First-principles data

Formula; Symmetry; Theory; B_0 [GPa]; expt.
Ba₈Bi₃SbSe₂; C2; DFT (r2SCAN); 26; -
Co₂₀Se₄₂Ta; P3̄; r2SCAN+rVV10; 62; -
CuGa₂Mg; Pnma; DFT (r2SCAN); 80; -
alpha-GeO₃Sr; -; DFT (r2SCAN); 71; GeO3Sr (Pm-3m): bulk modulus 203 GPa (powder, synchrotron X-ray diffraction at 22-55 GPa)
ZrTaIr2GeSb; P-4m2; DFT (r2SCAN); 186; -
Co₈Pt₃; C2/m; DFT (r2SCAN); 218; -
CaSi2B2O8; Pnma; DFT (r2SCAN); 111; bulk modulus 113.6 GPa (danburite, single crystal, 298 K, pressure derivative fixed at 4, single-crystal X-ray diffraction)
F₁₂MoTe; P2₁/m; r2SCAN+rVV10; 14; -
Mg3CdO4; Cmmm; DFT (r2SCAN); 159; -
Gd16CoSi7O40; P1; DFT (r2SCAN); 137; -
AsCs₃Sb₂Te₆Y₆; P3̄1m; r2SCAN+rVV10; 40; -
LiO₈Ti₄Zn; F4̄3m; DFT (r2SCAN); 157; -
BaBi₂CsNb₃O₁₂; R32; DFT (r2SCAN); 40; -
C₄₈Ga₈Li₁₉; P3̄m1; r2SCAN+rVV10; 117; -
Sr2MgSe2F2; I4/mmm; DFT (r2SCAN); 52; -
CeN₂Sm; I4₁/amd; DFT (r2SCAN); 140; -
Ti2Si; P6222; DFT (r2SCAN); 145; -
Br₂Sr₃Te₂; R3̄m; r2SCAN+rVV10; 21; -
IrO₆Sr₃; R3̄; r2SCAN+rVV10; 110; -
Ba₂Cs₂HfNb₂O₁₀; Fmm2; DFT (r2SCAN); 65; -
Ba₄Na₂O₅; R3̄m; r2SCAN+rVV10; 72; -
Mg₄Sb₉Sr₉; Pbam; DFT (r2SCAN); 35; -
FeIr₂Mn; Cmcm; DFT (r2SCAN); 215; -
As₄Co₃Rh₃Sr; P6̄m2; DFT (r2SCAN); 152; -
LiO₆TaW; R3; DFT (r2SCAN); 101; -
O₇SSeTi; P3̄; r2SCAN+rVV10; 35; -
La12BiMg3Al5Se27; P1; DFT (r2SCAN); 48; -
Fe₂Mn₄V₅; R3̄m; DFT (r2SCAN); 114; -
NaLi4Mg4Zn5BeAl5Te20; I-4; DFT (r2SCAN); 37; -
AlLiO₆TeZn; Pna2₁; DFT (r2SCAN); 135; -
cubic antiperovskite Ca₃OSn; -; r2SCAN+rVV10; 62; -
Er2Pt9Ga3; Cmcm; DFT (r2SCAN); 184; -